Computed values

Task: estimate the GGA-PBE result for cubic perovskite TaAgO3.
Answer: hole conductivity effective mass (directional harmonic mean) 1.639 m₀

Task: estimate the LDA result for MoHfO5 [C2/m, No. 12] (Cm-ordered, unlike-pair fraction 86%).
Answer: hole conductivity effective mass (directional harmonic mean) 1.987 m₀

In experiments on unstrained CuSe2 (Pnnm), the volume is 20.40 Å³/atom (diffraction).
Task: estimate the GGA-PBEsol result for CuSe2 [Pnnm] (+1.6% biaxial strain in the (001) plane).
Answer: V/N 19 A^3/atom

Task: estimate the MACE-MPA-0 (machine-learned potential) result for SnAu2Ni [F-43m, No. 216].
Answer: elastic tensor component C11 114.0 GPa, elastic tensor component C12 126.0 GPa and elastic tensor component C44 21.26 GPa